In experiments on Co (Fm-3m), the volume is 11.13 Å³/atom (diffraction). With PET-OMat-S (machine-learned potential), we obtain for Co in Pm$\bar{3}$n a volume of 11.0 Å³/atom.

With PBEsol, we obtain for monoclinic K₂Cd₂STeSe in No. 8 (+1.5% biaxial (001) strain at constant perpendicular cell length) a calculated band gap of 1.28 eV.

Calculations on SnS2 in P21/c with HSE06+D3 yield a shortest distance from Sn to its first shell of neighbours of 2.393 Å and a longest distance from Sn to its first shell of neighbours of 2.414 Å.

With r2SCAN, we obtain for yttrium nickel boride (YNi$_{4}$B) in P6/mmm a lattice constant a of 4.950 Å, a lattice constant c of 6.880 Å, a density of 7.608 g/cm³, a mean distance to the nearest neighbour of 2.236 Å, a shortest distance from B to its first shell of neighbours of 2.023 Å and a longest distance from B to its first shell of neighbours of 2.023 Å.

Calculations on Gd$_{4}$PtHg$_{2}$Ga intermetallic in Pmmm (under uniaxial strain of -1.5% in the [010] direction) with r2SCAN yield a volume of 24.1 Å³/atom.

Calculations on NbScCaBaO$_{6}$ in R3 with PBEsol (remark: doubtful) yield an electron effective mass of 1.66 m_e.

Calculations on Gd3Pt2AuIn3 in P-62m (on the lattice of La3Pt2AuIn3) with HSE06 yield a density of states within about 0.2 eV of the Fermi level of 0.483 states/eV per atom, a spin polarisation near the Fermi level of -11.72 % and a largest spin moment on one atom of 7.209 μB.

With PBEsol, we obtain for magnesium gallium aluminum oxide (Mg$_{2}$GaAl$_{3}$O$_{8}$) in R3m (+2.4% biaxial strain in (10$\bar{1}$0), no Poisson relaxation) a hole mass (harmonic mean over directions) of 1.524 m_e, an energy relative to the unstrained cell of 14.15 meV/atom and a mean in-plane stress, positive in tension of 9.686 GPa.